GdFeO3-type LaTiO₃, Cd dopant on a La site, Cd doping level: 12.5% / DFT-r2SCAN / a-axis lattice constant 5.560 Å / b-axis length 7.855 Å / c 5.596 Å / average nearest-neighbor distance at the 8-coordinate dopant site 2.904 Å / lattice volume change on a per-atom basis -0.517 %
orthorhombic Cd₂SnO₄ / DFT-HSE06 / a-axis lattice constant 5.568 Å / b-axis length 9.969 Å / c 3.194 Å; vs measured: a = 5.546, b = 9.888, c = 3.193 Å (diffraction, on the paper's own axes)
orthorhombic PbN₂S₂ in P2₁2₁2₁ / r2SCAN+rVV10 / a-axis lattice constant 4.136 Å / b-axis length 7.395 Å / c 12.78 Å
Ca2SnO4 in Pbam, Y substituting for Sn, 1 in 4 / DFT-r2SCAN / a-axis lattice constant 5.768 Å / b-axis length 9.705 Å / c 3.318 Å / average nearest-neighbor distance at the 6-coordinate dopant site 2.242 Å / lattice volume change on a per-atom basis 1.912 %
zinc-blende HgSe in F4̄3m, Au dopant on a Hg site, 1 in every 16 substituted / DFT-r2SCAN / a-axis lattice constant 6.160 Å / average nearest-neighbor distance at the 4-coordinate dopant site 2.570 Å / lattice volume change on a per-atom basis -1.118 %
orthorhombic TiNbMo₁₄ in Cmmm / DFT-r2SCAN / a-axis lattice constant 6.314 Å / b-axis length 8.927 Å / c 8.946 Å
orthorhombic Nb₄Al₃ in Cmmm / DFT-r2SCAN / a-axis lattice constant 5.188 Å / b-axis length 8.980 Å / c 5.033 Å
monoclinic Ca₅MnSe₆ in C2/m, Sb dopant on a Se site (site 2 of 2), 1 in every 18 substituted / DFT-r2SCAN / a-axis lattice constant 7.207 Å / b-axis length 12.46 Å / c 7.211 Å / average nearest-neighbor distance at the 6-coordinate dopant site 3.025 Å / lattice volume change on a per-atom basis 1.214 %
cubic Ti₂FeIr in Fm3̄m, Ru dopant on a Fe site, 1 in every 8 substituted / DFT-PBEsol / a-axis lattice constant 6.046 Å / average nearest-neighbor distance at the 8-coordinate dopant site 2.647 Å / lattice volume change on a per-atom basis 0.676 %
monoclinic Cd₃Hg₂Zn₂S₇ in Cm, Bi dopant on a Hg site (site 1 of 2), 1 in every 6 substituted / DFT-r2SCAN / a-axis lattice constant 7.010 Å / b-axis length 4.047 Å / c 24.05 Å / average nearest-neighbor distance at the 4-coordinate dopant site 2.705 Å / lattice volume change on a per-atom basis 1.720 %
rhombohedral RhPt₂Zn in R3̄m / DFT-r2SCAN / a-axis lattice constant 2.775 Å / c 26.11 Å / mass per unit volume 15.97 g/cc / mean NN distance 2.669 Å / shortest interatomic distance 2.635 Å
rhombohedral Ag₂PbMnCl₆ in R3̄ / DFT-HSE06 / a-axis lattice constant 6.846 Å / c 19.71 Å / mass per unit volume 4.300 g/cc / mean NN distance 2.608 Å / avg. distance from Ag to its 6 NNs 2.843 Å
tetragonal Sc₄ZrRh₅ in P4/mmm, Ta dopant on a Zr site, 1 in every 4 substituted / DFT-r2SCAN / a-axis lattice constant 3.232 Å / c 16.04 Å / average nearest-neighbor distance at the 8-coordinate dopant site 2.733 Å / lattice volume change on a per-atom basis -0.565 %
monoclinic ordered In₀.₁₂₅Al₀.₈₇₅P₀.₅As₀.₅ in Pm / DFT-r2SCAN / a-axis lattice constant 6.878 Å / b-axis length 3.972 Å / c 13.06 Å
monoclinic Fe₂Co₂Al₇ in C2/m / DFT-r2SCAN / a-axis lattice constant 6.104 Å / b-axis length 7.573 Å / c 6.449 Å / mass per unit volume 4.772 g/cc / mean NN distance 2.413 Å / β (conventional cell) 102.4 °
tetragonal Sr₅Si₂Bi in I4/mcm / DFT-r2SCAN / a-axis lattice constant 8.309 Å / c 15.80 Å